orthorhombic Ag2CrO4: theory against experiment

Bulk modulus. Calculations give 74 GPa with r2SCAN+rVV10 and 66 GPa with r2SCAN. Measurements give 52 GPa (powder, 295 K, X-ray diffraction in a diamond-anvil cell to 3.5 GPa).

Volume. Calculations give 13.78 Å³/atom with r2SCANh, 13.35 Å³/atom with PBEsol, 15.18 Å³/atom with BEEF-vdW, 13.66 Å³/atom with MS2, 14.43 Å³/atom with PBE0, 13.46 Å³/atom with r2SCAN+D4, 13.94 Å³/atom with optB88-vdW, 13.56 Å³/atom with HSEsol, 13.63 Å³/atom with revTPSS, 14.54 Å³/atom with PBE, 14.48 Å³/atom with HSE06, 13.47 Å³/atom with vdW-DF-cx, 13.7 Å³/atom with r2SCAN and 12.61 Å³/atom with LDA. Measurements give 13.99 Å³/atom (diffraction).

Band gap. Calculations give 2.67 eV with HSEsol, 1.49 eV with r2SCAN, 1.13 eV with PBEsol, 2.91 eV with HISS, on the r2SCAN structure, 1.44 eV with SCAN, 2.48 eV with HSE06, 2.48 eV with HSE06, on the r2SCAN structure, 1.23 eV with optB86b-vdW, 2.36 eV with G0W0@PBE, on the r2SCAN structure, 3.68 eV with PBE0, 1.47 eV with mBJ, on the r2SCAN structure, 3.84 eV with r2SCAN0, 0.97 eV with LDA and 0.70 eV with PBEsol+DMFT at 600 K, paramagnetic, on the r2SCAN structure. Measurements give 1.76 eV (orthorhombic, powder, UV-vis diffuse reflectance) and 1.69 eV (orthorhombic, powder, 300 K, UV-vis diffuse reflectance).

Density. Calculations give 5.88 g/cm³ with r2SCAN+rVV10, 5.74 g/cm³ with r2SCAN, 5.74 g/cm³ with r2SCAN+U and 5.44 g/cm³ with HSE06. Measurements give 5.6 g/cm³, 5.625 g/cm³ (orthorhombic), 5.63 g/cm³ (298 K) and 5.62 g/cm³ (298 K).

Formation energy. Calculations give -1.119 eV/atom with BEEF-vdW, -1.096 eV/atom with vdW-DF-cx, -1.17 eV/atom with r2SCAN, -0.903 eV/atom with PBE0, -1.138 eV/atom with PBE+U, -1.079 eV/atom with PBE, -1.201 eV/atom with r2SCAN+D4, -1.162 eV/atom with rev-vdW-DF2, -1.071 eV/atom with PBEsol, -1.235 eV/atom with LDA, -1.172 eV/atom with SCAN, -1.112 eV/atom with B3LYP, -1.247 eV/atom with optB88-vdW and -0.897 eV/atom with HSE06. Measurements give -731.74 kJ/mol, or -1.0834 eV/atom (formation enthalpy, 298 K), -731.5 kJ/mol, or -1.083 eV/atom (formation enthalpy, 298 K, Barin's thermochemical tables) and -712 kJ/mol, or -1.05 eV/atom (formation enthalpy, 298 K).